Compound  Space group  System  experiment  Method  Remark  Formation energy from the elements [eV/atom]
NbCl5  I4/m, #87  -  NbCl5 (C2/m): formation enthalpy = -797.7 kJ/mol (at 298 K)  r2SCAN+D3(BJ)  -  -1.45
Sb4S3Te3  C2/m, #12  -  -  SevenNet-0+D3(BJ) (machine-learned potential)  -  -0.19
CoFe  R-3m, #166  CuPt-type before relaxation  -  PET-OMat-S (machine-learned potential)  -  0.06
AlNbCSi  R3m, #160  -  -  GGA-PBE  -  -0.22
TiSn2Te6  P-3m1, #164  -  -  optB88-vdW  -  -0.31
RbKCo2F6  P4/mmm, #123  -  -  PBE+U  -  -2.66
TaNbP2  Cm, #8  -  -  PET-MAD-S 1.6 (machine-learned potential)  -  -0.79
Al2SeTe2  R-3m, #166  -  -  LDA  doubtful: it includes the strain energy of another functional's geometry  -0.45
Na3CaLuSe4  P-43m  -  -  GGA-PBEsol  -  -1.20
MnCoB2  P21/m  -  -  PW91  doubtful: it includes the strain energy of another functional's geometry  -0.39
CsHgBr3  P63/mmc, #194  -  -  GGA-PBEsol  -  -1.14
Ge2SbInTe5  P3m1, #156  -  -  optB88-vdW  doubtful: it includes the strain energy of another functional's geometry  -0.17
PbSnCdS3  I4mm, #107  -  -  RPBE  doubtful: it includes the strain energy of another functional's geometry  -0.46
Ta2WPtSi4  Pm, #6  -  -  r²SCAN  doubtful: it includes the strain energy of another functional's geometry  -0.18
ScVF6  P-31m  -  -  vdW-DF-cx  -  -3.34
LiBi2NbO6  Pm, #6  -  -  GGA-PBE  doubtful: it includes the strain energy of another functional's geometry  -1.86
LiCuBr2  P4/mmm  -  -  GGA-PBEsol  -  -0.93
Ge2Ga2Se5  P-3m1, #164  -  -  SevenNet-l3i5 (machine-learned potential)  doubtful: it includes the strain energy of another functional's geometry  -0.32
WHfCN  P4/mmm, #123  -  -  GGA-PBEsol  -  -0.65
HfSiCSn  R3m, #160  -  -  PBE+rVV10L  doubtful: it includes the strain energy of another functional's geometry  0.22
RbTiOSe  Pmm2, #25  -  -  r²SCAN  doubtful: it includes the strain energy of another functional's geometry  -1.76
SmRh2InBi  I4mm  -  -  PET-OMat-S (machine-learned potential)  -  -0.36
CuIn5Se8  F-43m, #216  -  -  LDA  -  -0.46
CuAu-ordered InGaSb2  -  -  -  GGA-PBE  -  -0.13